DFT results

crystal; space group; system; functional; remark; volume [Å³/atom]; observed
magnesium aluminum tin oxide (MgAl2SnO6); P-3m1, No. 164; -; DFT (PBEsol); -; 11.3; -
Hf2STe3; C2/m, No. 12; +3% isotropic strain within the (100) plane; rev-vdW-DF2; -; 30.6; -
intermetallic Li8Cu; I4/mmm, No. 139; -; AM05; -; 17.3; -
Hf5CrN6; C2/m; -; DFT (PBEsol); not the ground state; 11.0; -
barium nickel oxide (Ba3Ni2O6); I4/mmm, No. 139; -; DFT (PBEsol); -; 14.6; -
Ta2V2Si4As3P; I4mm; -; DFT (r2SCAN); -; 14.9; -
intermetallic Mn3Ir13; Amm2, No. 38; -; DFT (PBEsol); not the ground state; 13.6; -
titanium telluride (Ti5Te4); I4/m, No. 87; -0.8% isotropic strain within the (100) plane; DFT (PBEsol); -; 20.5; unstrained Ti5Te4 (I4/m): volume = 21.65 Å³/atom (diffraction)
CuO; P42/mmc; +2.25% biaxial strain in the (110) plane; r2SCAN-L; -; 11.0; unstrained CuO (C2/c): volume = 10.13 Å³/atom (diffraction)
Mg2NbO3; P-3m1; -; PET-OMat-S (machine-learned potential); -; 10.1; -
Mn6NO; R-3, No. 148; -; DFT (PBEsol); "not the ground state; doubtful"; 9.4; -
intermetallic BaLi2Ga; R-3m, No. 166; -; optB86b-vdW; -; 26.3; -
pyrite-type SiN2; -; -; DFT (r2SCAN); -; 7.3; -
InAl5AsSb5; P3m1, No. 156; -; DFT (r2SCAN); -; 29.3; -
tantalum arsenide (TaAs2); C2/m, No. 12; -; PET-OMat-S+D3(BJ) (machine-learned potential); -; 17.7; -
intermetallic Li2MgSn; F-43m, No. 216; -; DFT (PBEsol); -; 19.1; -
TaWSSe3; P-3m1; at 4 GPa; r2SCAN+D3(BJ)-ATM+SOC; -; 19.4; -
barium bismuth selenide (Ba4Bi2Se); I4/mmm, No. 139; -; DFT (PBEsol); -; 45.4; -
barium molybdenum tungsten oxide (Ba6MoWO12); R-3, No. 148; -; DFT (PBEsol); -; 18.0; -
intermetallic ScCd2Zn; Fm-3m, No. 225; -; DFT-LDA; -; 17.8; -
intermetallic FeCu7; Fm-3m, No. 225; -; DFT (PBEsol); -; 11.5; -
intermetallic InNi4Ga3; R-3m, No. 166; uniaxial [11-20] strain of +1.5%; DFT (PBEsol); -; 12.8; -
intermetallic W6Ni7; R-3m, No. 166; +1% isotropic strain within the (0001) plane; PET-OMat-S (machine-learned potential); -; 13.1; -
YRh2P2; P4/nmm; +2% uniaxial strain along [001]; DFT (PBEsol); -; 15.7; -